## R-phase NiTi (space group P-3), +1% [0001] uniaxial strain
GGA-PBEsol results
V/N: 13.1 Å3/atom
experiment: unstrained NiTi (P-3): volume = 13.66 Å³/atom (diffraction)

## Na₂LiWO₃Cl₃ (space group R3)
PET-OMAD-S (machine-learned potential) results
V/N: 17.0 Å3/atom

## Ge₃Se₂S (space group Amm2)
r2SCAN-L results
DOS within ~0.2 eV of E_F: 0.069 states/eV per atom

## thallium zinc iodide (TlZn₂I₅) (space group C2), lattice fixed to that of CsZn₂I₅
HSE results
calculated band gap E_g: 4.04 eV

## ordered Sr₀.₂₅Ca₀.₇₅Po (space group Pm-3m), (110) biaxial strain, ε = +1.5%
HSEsol results
calculated band gap E_g: 2.05 eV

## Hg2Mg4SeTe5 (space group P3m1)
GGA-PBEsol results
remark: without LO-TO splitting
highest Γ-point phonon frequency: 297 cm^-1

## Li2ZnTi3O8 (space group P213), +1.6% biaxial strain in the (001) plane, other dimensions held
r²SCAN results
remark: without LO-TO splitting
highest Γ-point phonon frequency: 720 cm^-1

## AgRhGeS₄ (space group Imma)
GGA-PBEsol results
V/N: 18.3 Å3/atom

## VSn2S4Se2 (space group P-3m1)
r2SCAN+D3(BJ) results
magnetic moment per atom: 0.11 μB/atom

## chalcopyrite CuInS2 (space group I-42d), at 6 GPa
HSE results
relative volume variation: -7.108 %

## chalcopyrite AgInSe2 (space group I-42d)
rMGGAC results
remark: doubtful: the run may have ended in a false, metastable or unconverged electronic or spin state
onset energy of strong light absorption (abs. coeff. 10/μm): 2.652 eV
reflectance R at λ = 589 nm: 21.39 %
refractive index at 589 nm: 2.694
imaginary part of the refractive index at 589 nm: 0.249
refractive index at 193 nm: 2.449
imaginary part of the refractive index at 193 nm: 1.669
experiment: refractive index = 2.62 (chalcopyrite, at 10600 nm)

## C₁₀H₈Cl₂AgI₂N₂ (space group P-1), (001) biaxial strain, ε = -3.6%
r2SCAN+D3(BJ) results
V/N: 13.0 Å3/atom

## V-Pt-Ga compound VPtGa (space group Cmcm), uniaxial strain ∥ [010]: -4.5%, transverse dimensions constant
PBEsol+DMFT results
maximum dynamically screened moment of a d shell in the paramagnetic state: 0.979 μB
maximum instantaneous local moment of a d shell: 2.130 μB
ratio of the quasiparticle effective mass to the band mass: 1.833

## gallium aluminum oxide (Ga₂Al₃O₈) (space group C2/m), uniaxial strain ∥ [100]: -1.5%, transverse dimensions constant
r²SCAN results
DOS within ~0.4 eV of E_F: 0.368 states/eV per atom
energy difference ΔE with respect to the unstrained lattice: 2.330 meV/atom
uniaxial stress (+ tensile, − compressive): -4.792 GPa

## lead bismuth sulfide (PbBi₂S₄) (space group Cmcm)
GGA-PBEsol results
remark: doubtful
imaginary part of the refractive index at 589 nm: 1.850

## Mo4SeTe7 (space group Pm)
r²SCAN results
calculated minimum vertical band gap: 0.938 eV